First-principles data

[DFT-PBE] tetragonal LaVO4 (I41/amd), -1% biaxial strain in the (100) plane: c-axis lattice parameter = 6.500 Å, crystal density = 4.592 g/cm3, ⟨dNN⟩ = 1.845 Å, shortest V–neighbor distance in the first coordination shell = 1.721 Å, longest center-to-vertex distance in the V coordination polyhedron = 1.724 Å, strain component in the direction normal to (100) = 0.601 %; vs experiment: unstrained LaVO4 (I41/amd): a = 7.458, c = 6.542 Å (X-ray diffraction)
[MACE-MPA-0 (machine-learned potential)] nickel antimonide Ni3Sb (Pmmn): formation energy per atom = -0.2 eV per atom; vs experiment: formation enthalpy = -75.3 kJ/mol, or -0.195 eV/atom (δ)
[PET-MAD-S 1.6 (machine-learned potential)] Nb3CN2 (C2/m): bulk modulus B = 258 GPa
[PBE+U] rubidium palladium nickel oxide Rb2PdNi3O6 (C2/m): formation energy per atom = -1.2 eV per atom
[DFT-PBEsol] ZrPtS2Se2, sheet, +4.5% uniaxial strain along a shortest lattice vector (remark: doubtful): ionization potential = 5.8 eV
[DFT-PBE] C15 LaNi2, +1% biaxial strain in the (111) plane: minimum optical phonon frequency ω_min at the Γ point (imaginary modes negative) = 93.61 1/cm
[DFT (LDA)] Nb3Mo3Co7 (R3m), +2% uniaxial strain along [0001]: lattice parameter along the a axis = 4.687 Å, c-axis lattice parameter = 25.72 Å, crystal density = 9.967 g/cm3, ⟨dNN⟩ = 2.456 Å, shortest Mo–neighbor distance in the first coordination shell = 2.453 Å, longest center-to-vertex distance in the Mo coordination polyhedron = 2.993 Å
[rigid-ion Morse (force field)] alpha-LiAlO2, +0.5% biaxial strain in the (0001) plane: volume per atom = 8 Å3/atom; vs experiment: unstrained LiAlO2 (P41212): volume = 10.52 Å³/atom (diffraction)
[DFT (LDA)] Al3Sb2As (I-4m2): directionally averaged hole effective mass (harmonic mean) = 0.188 mₑ
[DFT-PBEsol] chalcopyrite ZnSnP2 (I-42d): volume per atom = 22 Å3/atom
[MACE-MPA-0 (machine-learned potential)] bismuth ruthenium iron oxide Bi2RuFeO6 (R3), +0.8% uniaxial strain along [0001]: volume per atom = 13 Å3/atom
[DFT-PBE] chromium lead oxide CrPbO4 (Cmmm): net magnetization = 0.3 Bohr magnetons per atom